Calculated properties

## GeSnO₄ (P6₃)
PBE results
volume: 21.2 Å³/atom

## Ti₃Co₃Ge₂Si (P-62m), +1% biaxial strain in the (0001) plane, other dimensions held
LDA results
remark: doubtful: the average over energy may be far from the value at the Fermi level itself, and can even change the other way
density of states within about 0.2 eV of the Fermi level: 0.928 states/eV per atom

## TaNbN₂ (P-6m2)
PBE results
density of states within about 0.2 eV of the Fermi level: 0.194 states/eV per atom
mean Fermi velocity: 4.301 10⁵ m/s
shear modulus (Hill average): 204.8 GPa
Young's modulus (Hill average): 508.1 GPa
elastic constant C11: 606.8 GPa
elastic constant C12: 213.9 GPa

## HfTaC₂ (P4/mmm), at 5 GPa
PET-OMAD-S (machine-learned potential) results
lowest optical phonon at the zone centre (negative if imaginary): 156.2 cm⁻¹

## ZnIn₂S₄, sheet
r2SCAN results
lowest optical phonon at the zone centre (negative if imaginary): 20.67 cm⁻¹

## YbMg₂Bi₂ (P-3m1), -1.2% biaxial strain in the (0001) plane
SevenNet-0 (machine-learned potential) results
remark: without LO-TO splitting
top optical phonon: 190 cm-1

## cubic BN, +1.2% uniaxial strain along [110]
PBEsol results
mean electronic relative permittivity: 4.648
experimental value: unstrained BN (zincblende, F-43m): electronic permittivity = 4.5

## CdSnBr6, sheet
PBE+D3(BJ) results
ionization energy: 6.85 eV

## CuPtSb (F-43m)
LDA results
bulk modulus: 149 GPa

## GeSi2C2Sn (P3m1)
PBEsol results
lattice constant a: 3.484 Å
lattice constant c: 17.56 Å
density: 4.886 g/cm³
mean distance to the nearest neighbour: 2.036 Å
shortest distance from C to its first shell of neighbours: 1.863 Å
longest distance from C to its first shell of neighbours: 2.171 Å

## RuCo₂Ni₂Si₁₀ (R3m)
SCAN results
volume: 13.0 Å³/atom

## BaSrZr₂O₆ (Fm-3m)
SevenNet-0 (machine-learned potential) results
shear modulus (Hill average): 87.35 GPa
Young's modulus (Hill average): 220.6 GPa
elastic constant C11: 298.2 GPa
elastic constant C12: 83.29 GPa
elastic constant C44: 76.03 GPa
Poisson's ratio (Hill average): 0.263

## Na₄Au₂CSe (Amm2)
PW91 results
remark: doubtful
density of states within about 0.2 eV of the Fermi level: 0.057 states/eV per atom

## CaCd₂P₂ (P-3m1), -1.6% uniaxial strain along [11-20]
PBEsol results
remark: without LO-TO splitting
top optical phonon: 259 cm-1

## Zn3S2Te (P3m1)
LDA results
energy of formation: -0.66 eV/atom

## GeTaVS₆, sheet, +6% uniaxial strain in its plane, at right angles to a shortest lattice vector, other dimensions held
SCAN results
ionization energy: 5.77 eV

## CrBiMoSb₃ (Pm), +2.4% uniaxial strain along [100]
PBEsol results
net moment: 0.60 μB/atom

## SnSi4C5 (R3m), +3% biaxial strain in the (0001) plane, other dimensions held
GFN1-xTB (tight binding) results
hole mass (harmonic mean over directions): 1.308 m_e
energy relative to the unstrained cell: 31.88 meV/atom
mean in-plane stress, positive in tension: 13.63 GPa

## elpasolite Cs₂LiYCl₆ (Fm-3m)
LDA results
volume: 26.0 Å³/atom
experimental value: volume = 28.82 Å³/atom (diffraction)

## Ba2ZrNbO6 (P4/mmm)
PBEsol results
energy of formation: -3.20 eV/atom

## InGaAl₂O₆ (R3), -3.6% biaxial strain in the (10-10) plane
PBE results
theoretical band gap: 3.51 eV

## Bi₂Te₂Se, sheet, +2% biaxial strain in its plane
PBE results
mean distance to the nearest neighbour: 3.064 Å
height between the outermost atoms: 7.278 Å
shortest distance from Bi to its first shell of neighbours: 2.926 Å
longest distance from Bi to its first shell of neighbours: 3.295 Å

## TiMo₃CN₃ (P3m1)
vdW-DF-cx results
volume: 9.9 Å³/atom

## Ta2AgCu3 (P3m1)
EAM (force field) results
elastic constant C11: 64.74 GPa
elastic constant C12: 216.6 GPa
elastic constant C13: 57.97 GPa
elastic constant C33: 195.9 GPa
elastic constant C44: 13.58 GPa

## zinc-blende AlP (F-43m), +1.6% biaxial strain in the (001) plane, other dimensions held
PBEsol+D3(BJ) results
remark: without LO-TO splitting
top optical phonon: 431 cm-1
experimental value: unstrained AlP (F-43m): zone-centre TO phonon = 54.6 meV (300 K)

## MoAl₂ (I4₁/amd), at 4 GPa
PBE results
volume: 14.8 Å³/atom

## cuprite Cu₂O, +4.5% biaxial strain in the (001) plane
GW (G₀W₀@LDA) results
theoretical smallest direct gap: 1.098 eV
experimental value: unstrained Cu2O (Pn-3m): band gap = 2.2 eV (0 K)

## Ba2AlTaO6 (Fm-3m), started as Fm-3m
LDA results
energy of formation: -3.42 eV/atom

## Ag3Cu3Sn2 (Pm)
PET-OMat-S (machine-learned potential) results
energy of formation: 0.04 eV/atom

## ScAlN₂ (P3m1)
LDA results
theoretical band gap: 3.25 eV

## hexagonal WN (P-6m2), -2.25% biaxial strain in the (0001) plane
PW91 results
density of states within about 0.2 eV of the Fermi level: 0.498 states/eV per atom
mean Fermi velocity: 7.368 10⁵ m/s

## Hf₂ZrTi₂N₅ (Imm2)
PBEsol results
lattice constant a: 3.110 Å
lattice constant b: 4.416 Å
lattice constant c: 15.56 Å
density: 9.540 g/cm³
mean distance to the nearest neighbour: 2.167 Å
shortest distance from Hf to its first shell of neighbours: 2.186 Å